Calculated properties

With revTPSS, we obtain for Co2LaB2 (I4/mmm) a calculated band gap of 0.00 eV. As measured, it has a band gap of 0 eV (metallic, no gap).
Calculations on K2CuSb (Cmcm) (-1% biaxial strain in the (001) plane) with PBE+D3 yield a calculated band gap of 1.09 eV.
With HSE06, we obtain for Ga2In2N3As (Pm) (uniaxially strained by -0.75% along [100]) (remark: doubtful: the step to a band edge, which was taken from another method's bands, may not hold here) a calculated band gap of 0.00 eV.
Calculations on Sn2Ca2SrBa (Pmn21) (applied [001]–[100] shear of +1.8%) with HSE06@PBE (remark: doubtful: the step to a band edge, which was taken from another method's bands, may not hold here) yield a calculated band gap of 0.54 eV.
With HSE06@PBE, we obtain for Zn3Cd2MgO6 (Cm) (+2.4% (100) biaxial strain) a calculated band gap of 2.09 eV.
With PBE0@PBE, we obtain for zinc-blende Si0.5Ge0.5 (-0.75% (001) biaxial strain) a calculated band gap of 1.60 eV. Measurements on Si0.5Ge0.5 (alloy, amorphous) find an optical gap of 1.45 eV (film, hydrogenated a-Si,Ge:H, about 50 at.% Ge, glow discharge, Tauc plot).
Calculations on Al2Ga2La3Cl (Cm) (uniaxially strained by +1.6% along [010]) with PBEsol yield a calculated band gap of 0.00 eV.
With PBE, we obtain for ordered Hf0.5Ti0.5O2 (P-4m2) (lattice parameters set to HfZrO4 values) a calculated band gap of 2.05 eV. When Hf0.5Ti0.5O2 (orthorhombic, Pbcn) is measured, the optical gap is 3.42 eV (nanostructure, nanocrystalline sputtered film, allowed indirect transition, optical transmission).
With r2SCAN, we obtain for Ni4CoSi10 (R-3m) (under uniaxial strain of -2.25% in the [0001] direction, other dimensions fixed) a calculated band gap of 0.00 eV.
With PBE0, we obtain for BaPbTiSnO6 (P42/mmc) a calculated band gap of 4.76 eV.
Calculations on ordered Cd0.75Hg0.25S (P3m1) (uniaxially strained by +1% along [11-20]) with PBE0@PBE yield a calculated band gap of 2.15 eV.
With LDA, we obtain for ordered ZrSe0.5Te1.5 (Pm) (lattice parameters set to Mo2SeTe3 values) a calculated band gap of 0.00 eV.
Calculations on beta-Zr2N2S with r2SCAN yield a calculated band gap of 0.90 eV. In the lab, Zr2N2S (P63/mmc) shows an optical gap of 2.9 eV (film, nanostructure, 99 nm, ellipsometry).
Calculations on TiW (P21/m) with LDA yield a calculated band gap of 0.00 eV.
Calculations on ZnO (P4/mmm) (+2.4% biaxial strain in the (001) plane) with rVV10 yield a calculated band gap of 0.00 eV. Experimentally, unstrained ZnO (P63mc) has a band gap of 3.34 eV.
With rVV10, we obtain for tetragonal Mn2Sb (P4/nmm) a calculated band gap of 0.00 eV.
With PBEsol, we obtain for RbSbP2 (Fd-3m) a calculated band gap of 0.00 eV.
Calculations on Hg3S2Se (C2) with HSE06+D3(BJ) yield a calculated band gap of 1.58 eV.
Calculations on CdI2-type MgI2 (P-3m1) (+2% (0001) biaxial strain) with HSE06 yield a calculated band gap of 4.29 eV.
Calculations on ZrSiC2 (P3m1) with HSE06 yield a calculated band gap of 1.33 eV.
Calculations on Zn6P3BrCl2 (P31m) with HSE03 yield a calculated band gap of 0.37 eV.
With GLLB-SC, we obtain for AlNaO2 (Fd-3m) a calculated band gap of 5.62 eV.
Calculations on Sc4ZnMgO8 (F-43m) (uniaxially strained by -2.4% along [001]) with GLLB-SC yield a calculated band gap of 6.52 eV.
With PBEsol, we obtain for AlGaSc2N4 (R3m) (under an applied pressure of 6 GPa) a calculated band gap of 0.65 eV.